PET-OMat-S (machine-learned potential) run on MoN2Ti in P-3m1 finished: bulk modulus = 298 GPa
revPBE+D3 run on Br2Mg in R-3m, with the lattice vectors of MgCl2 finished: bulk modulus = 62 GPa
PBEsol run on Y2InN3 in Immm finished: bulk modulus = 169 GPa
MACE-MPA-0 (machine-learned potential) run on In2GaAs3 in P3m1, on the lattice of In2GaP3 finished: bulk modulus = 86 GPa
PBE run on face-centered cubic Al finished: bulk modulus = 79 GPa [expt.: bulk modulus = 72.2 GPa (300 K)]
r²SCAN run on CuAl3 in C2/m finished: bulk modulus = 105 GPa
r²SCAN run on InN3ScY in P3m1 finished: bulk modulus = 186 GPa
SevenNet-0 (machine-learned potential) run on CoRh in P-6m2 finished: bulk modulus = 138 GPa
MACE-MPA-0 (machine-learned potential) run on O9Pb3Ti2Zr in Cmm2 finished: bulk modulus = 68 GPa
MACE-MPA-0 (machine-learned potential) run on InLiO2 in R-3m finished: bulk modulus = 94 GPa
SevenNet-l3i5 (machine-learned potential) run on C2NbTa in Pmma, with the lattice vectors of TaNbN2 finished: bulk modulus = 349 GPa
PBE run on AlInSb2 in P-4m2, with the lattice vectors of GaAlSb2 finished: bulk modulus = 65 GPa
BLYP run on NiSi in P63/mmc, optimized from the NiAs prototype finished: bulk modulus = 146 GPa [expt.: NiSi (Pnma): bulk modulus = 165 GPa (powder, 300 K, synchrotron X-ray diffraction in a diamond anvil cell)]
PBE+D3(BJ) run on BiScSeTe2 in R3m finished: bulk modulus = 41 GPa
PET-OMat-S (machine-learned potential) run on CoPtSi in F-43m finished: bulk modulus = 193 GPa
PET-OMat-S (machine-learned potential) run on Al2GaP2Sb in P3m1 finished: bulk modulus = 63 GPa
MACE-MPA-0+D3(BJ) (machine-learned potential) run on S4SnV in P3m1 finished: bulk modulus = 45 GPa
Stillinger-Weber (force field) run on CdS2Zn in P3m1, with the lattice vectors of CdZnSe2 finished: bulk modulus = 52 GPa
SevenNet-0 (machine-learned potential) run on GeO4Pb in Cmmm finished: bulk modulus = 142 GPa
SevenNet-l3i5 (machine-learned potential) run on FeNaO6Y2 in R-3 finished: bulk modulus = 70 GPa
PBE run on AgAlTi in P3m1, with the lattice vectors of TiCuAl finished: bulk modulus = 168 GPa
PBEsol run on GeMgN2 in P3m1 finished: bulk modulus = 139 GPa
r2SCAN+D3(BJ)-ATM run on Al3AsP2 in P3m1 finished: bulk modulus = 87 GPa
MACE-MPA-0 (machine-learned potential) run on Ge3Mo2Si5V2 in Amm2 finished: bulk modulus = 193 GPa
SevenNet-l3i5+D3(BJ) (machine-learned potential) run on GeO8PbSi2 in C2 finished: bulk modulus = 20 GPa
PET-MAD-S 1.6 (machine-learned potential) run on rock-salt BrTl finished: bulk modulus = 19 GPa [expt.: BrTl (Pm-3m): bulk modulus = 22.5 GPa]
r²SCAN run on SnSi5 in P3m1 finished: bulk modulus = 83 GPa
PET-MAD-S 1.6 (machine-learned potential) run on δ-NW finished: bulk modulus = 350 GPa [expt.: bulk modulus = 383 GPa]
SevenNet-0+D3(BJ) (machine-learned potential) run on GeHfO4 in Pc finished: bulk modulus = 194 GPa [expt.: GeHfO4 (I41/a): bulk modulus = 242 GPa (high-pressure angle-dispersive powder X-ray diffraction)]
PET-MAD-S 1.6 (machine-learned potential) run on Cl2CsIPb in Pmmm finished: bulk modulus = 17 GPa
MACE-MPA-0+D3(BJ) (machine-learned potential) run on Ga2Ge4O11 in P-1 finished: bulk modulus = 41 GPa
MEAM (force field) run on Fe2MnNi9 in P4/mmm finished: bulk modulus = 182 GPa